## (11-20)-oriented rhombohedral ordered AlP0.5As0.5 surface (R3m), 4.0 Å thick film
revPBE+D3(BJ) results
conduction band minimum below the vacuum level: 3.6 eV

## rock-salt RbH (Fm-3m)
PBEsol+D3(BJ) results
volume per atom: 25 Å3/atom
experimental value: volume = 27.35 Å³/atom (298 K, diffraction)

## monoclinic VNbO4 (P2_1/c)
DFT (PBEsol) results
cell parameter a: 5.527 Å
b: 4.702 Å
c lattice constant: 5.538 Å

## tetragonal HfSi4C5 (I-4), boron on the carbon site (next to 4 Si), 1 of 20 replaced
DFT (PBEsol) results
remark: doubtful: the moment doesn't fit the electron count, so bands are partly filled on this k-mesh
total magnetization of the cell: 0.841 μ_B
maximum atom-resolved spin moment: 0.129 μ_B

## (110)-oriented L10 NiFe surface, 10.7 Å thick film
DFT-LDA results
remark: doubtful: it includes the strain energy of another functional's geometry
surface energy γ: 3.0 J/m²

## LaScTiBiO6 (Pm)
DFT (PBEsol) results
avg. distance from Sc to its 5 NNs: 2.042 Å
avg. distance from Ti to its 5 NNs: 1.922 Å

## (11-20)-oriented rhombohedral silver bismuth sulfide surface (R-3m), 4.0 Å thick film
DFT (PBEsol) results
ionization potential (IP): 4.7 eV

## MgPb (Pmma)
DFT (PBEsol) results
volume per atom: 25 Å3/atom

## (010)-oriented monoclinic ordered Al0.5Ga0.5As surface (Cm), 11.9 Å thick film
MACE-MPA-0+D3(BJ) (machine-learned potential) results
surface energy γ: 0.8 J/m²

## SnGeS3Se (P1), Cl substituting for S (site 1 of 3), 1 in 18
r²SCANh results
remark: doubtful
computed max. energy gap near E_F: 1.271 eV

## rhombohedral SbNbN2Cl2 (R3m), two-dimensional crystal, 2 layers thick
SCAN results
remark: doubtful
work function: 6.5 eV

## CdI2-type iron(II) bromide (P-3m1)
rev-vdW-DF2 results
cell parameter a: 3.674 Å
c lattice constant: 6.214 Å
experimental value: a = 3.776, c = 6.227 Å (293 K, diffraction)